{"compound": "(C4H6O4)(HCl)2", "space_group": "P-1, #2", "method": "r2SCAN+D4", "computed energy band gap [eV]": 5.76}
{"compound": "tetragonal thallium(I) perrhenate", "method": "HSE", "computed energy band gap [eV]": 3.75}
{"compound": "InTm3", "space_group": "Pm-3m, #221", "method": "r²SCAN", "remark": "4f levels left out", "computed energy band gap [eV]": 0.00}
{"compound": "AlLuCaO4", "space_group": "P4/nmm, #129", "method": "r²SCAN", "computed energy band gap [eV]": 4.50}
{"compound": "TlMgPS4", "space_group": "I-4", "method": "HSE", "computed energy band gap [eV]": 2.94}
{"compound": "Hg3K2Te4", "space_group": "Ibam, #72", "method": "HSE", "computed energy band gap [eV]": 1.88}
{"compound": "InNaTe2", "space_group": "I-42d, #122", "method": "DD-RSH-CAM with spin-orbit coupling", "computed energy band gap [eV]": 2.48}
{"compound": "AgInS2", "space_group": "R-3m", "method": "r²SCAN", "computed energy band gap [eV]": 0.40, "experiment": "AgInS2 (chalcopyrite, I-42d): band gap = 1.9 eV"}
{"compound": "orthorhombic cesium tin tribromide", "method": "HSE", "computed energy band gap [eV]": 2.76}
{"compound": "β-diantimony trioxide", "method": "HSE", "computed energy band gap [eV]": 3.19, "experiment": "optical gap = 3.32 eV (taking the transition as direct, at an unstated temperature, by diffuse reflectance, on a powder)"}
{"compound": "AlCuMg2Ge2", "space_group": "P-4m2, #115", "method": "GGA-PBE", "computed energy band gap [eV]": 0.00}
{"compound": "arsenic(III) oxide (As4O6)", "space_group": "R3c, #161", "method": "HSE06+D3", "computed energy band gap [eV]": 4.56, "experiment": "As4O6 (monoclinic, P21/c): band gap = 4.0 eV"}
{"compound": "GaLiSi2N4", "space_group": "Pmn21, #31", "method": "HSE", "computed energy band gap [eV]": 5.21}
{"compound": "Rb2O", "space_group": "P42/mnm", "system": "start: HSE06", "method": "GW (G0W0@HSE06)", "computed energy band gap [eV]": 2.28}
{"compound": "RhCa2H5", "space_group": "P4/nmm, #129", "method": "HSE", "computed energy band gap [eV]": 1.40}
{"compound": "U4FeSi3", "space_group": "Pm", "method": "r²SCAN", "computed energy band gap [eV]": 0.00}
{"compound": "K3TcO2C4N4", "space_group": "P-1, #2", "method": "HSE", "computed energy band gap [eV]": 3.90}
{"compound": "K4MgTe3O12", "space_group": "R-3m", "method": "HSE", "computed energy band gap [eV]": 3.62}
{"compound": "Ba2OICl", "space_group": "Ima2, #46", "method": "r2SCAN+rVV10", "computed energy band gap [eV]": 3.36}
{"compound": "CsCu3S2", "space_group": "P-3m1", "method": "DD-r2SCANH with spin-orbit coupling", "computed energy band gap [eV]": 3.18}
{"compound": "NbNa5O5", "space_group": "C2/c, #15", "method": "r²SCAN", "computed energy band gap [eV]": 3.15}
{"compound": "TaCrN2", "space_group": "P63/mmc, #194", "method": "r²SCAN", "computed energy band gap [eV]": 0.00}
{"compound": "sodium bisulphate (NaHSO4)", "space_group": "Cc, #9", "method": "HSE", "computed energy band gap [eV]": 7.82}
{"compound": "ThBeO3", "space_group": "R-3c, #167", "method": "HSE", "computed energy band gap [eV]": 6.17}